When GdRu3Si2 (space group P6/mmm) is calculated with DFT (PBE), the volume is 16 Å³/atom.
When CaSiP2 (space group I-42d) is calculated with r²SCAN+rVV10, the volume is 21 Å³/atom.
We ran r²SCAN+rVV10 on β-titanium tribromide and found that its volume is 28 Å³/atom. Measurements on TiBr3 (R-3) find a volume of 28.21 Å³/atom (diffraction).
When LiLa3As2Te3 (space group P63/mcm) is calculated with DFT (PBE), the volume is 27 Å³/atom.
When FeNb2S6 (space group P63/mcm) is calculated with r²SCAN+rVV10, the volume is 19 Å³/atom.
When Ba2SrUO6 (space group P21/c) is calculated with r2SCAN meta-GGA, the volume is 17 Å³/atom.
When KBa2OsO6 (space group P21/c) is calculated with r2SCAN meta-GGA, the volume is 16 Å³/atom.
When Li2NiF4 (lithium tetrafluoronickelate(II)) (space group Imma) is calculated with r2SCAN meta-GGA, the volume is 10 Å³/atom.
We ran r2SCAN meta-GGA on SrZnGe (space group P63/mmc) and found that its volume is 25 Å³/atom.
We ran DFT (PBE) on RbGd2CuSe4 (space group Cmcm) and found that its volume is 27 Å³/atom. Experiment gives it a volume of 26.63 Å³/atom (diffraction).
We ran r²SCAN+rVV10 on CsAl2F7 (space group Pmma) and found that its volume is 14 Å³/atom.
When Nb2CAs MAX phase (space group P63/mmc) is calculated with DFT (PBE), the volume is 14 Å³/atom.
We ran HSE06 hybrid DFT on BaMoO4 (barium molybdate) (space group Pnma) (no spin) and found that its volume is 17 Å³/atom. Experimentally, BaMoO4 (I41/a) has a volume of 16.67 Å³/atom (298 K, diffraction).
When PaTiAs (space group P4/nmm) is calculated with r2SCAN meta-GGA, the volume is 20 Å³/atom.
When NbOF3 (niobium oxytrifluoride) (space group Imm2) is calculated with r²SCAN+rVV10, the volume is 13 Å³/atom.
When CsTlF3 (space group Fm-3m) is calculated with DFT (PBE), the volume is 23 Å³/atom.